Computed values

With r2SCAN, we obtain for WZnAl2 (I-4m2) ((001) biaxial strain, ε_∥ = +2%, ε_⊥ = 0) a frequency of the lowest Γ-point optical mode (negative values denote imaginary frequencies) of 132.8 cm⁻¹.
Calculations on Sr2AlVO6 (Fm-3m) with LDA yield a B_0 of 198 GPa.
Calculations on KBiTeSe (R3m) with r2SCAN yield an average high-frequency dielectric constant of 9.258 and a zero-frequency electronic refractive index (directional average) of 3.043.
Calculations on ZrSi2 (Cmcm) (at 6 GPa) with HSE06 (remark: without LO-TO splitting) yield an ω_max(Γ) of 473 cm⁻¹.
With OFR2, we obtain for AgAlSe2 (P3m1) a volume of 21.0 Å³/atom. In experiments on AgAlSe2 (I-42d), the volume is 23.83 Å³/atom (diffraction).
With r2SCAN, we obtain for RbKPdBr2Cl2 (P2/m) a formation energy per atom of -1.54 eV atom⁻¹.
With LDA, we obtain for Ni3Ga2Ge (P-3m1) a volume of 11.7 Å³/atom.
With PBEsol, we obtain for wurtzite CdS (P63mc) (-0.5% uniaxial strain parallel to [1-100]) a theoretical minimum direct band gap of 1.072 eV. Experiment gives unstrained CdS (P63mc) a band gap of 2.42 eV.
Calculations on MnCdSe2 (R-3m) (at the lattice parameters of MnHgSe2) with AM05 yield an average DOS within approximately ±0.2 eV of the Fermi level of 0.522 states/eV per atom, an avg. Fermi velocity v_F of 3.816 10⁵ m/s, a degree of spin polarisation around E_F of -29.40 % and a max. atomic spin moment m_s of 2.658 μB.
With LDA, we obtain for ScCu2AlO4 (P-3m1) a m_e* of 0.61 m0.
With PBE0, we obtain for Ag2RuBr6 (R-3) a max. atomic spin moment m_s of 1.301 μB.
Calculations on LuScZnIn (I4/mmm) ((110) biaxial strain, ε_∥ = +3%, ε_⊥ = 0) with PBEsol yield a frequency of the lowest Γ-point optical mode (negative values denote imaginary frequencies) of 62.00 cm⁻¹.
Calculations on LaEu3Fe4C4 (I4mm) with r2SCAN yield an average DOS within approximately ±0.4 eV of the Fermi level of 1.368 states/eV per atom, a degree of spin polarisation around E_F of 35.61 % and a max. atomic spin moment m_s of 6.908 μB.
Calculations on MgZnTe2 (P-4m2) (-2.25% biaxial strain in the (001) plane, other dimensions held) with r2SCAN yield a strain energy of 9.553 meV/atom and a half-trace of the in-plane stress tensor (compression negative) of -2.299 GPa.
Calculations on Y4AgIn (P4/mmm) with r2SCAN yield an intrinsic resistivity at 300 K of 110.5 micro-ohm cm.
With HSE06, we obtain for Ge2N2S (I4/mmm) (remark: doubtful) a theoretical E_g of 0.40 eV.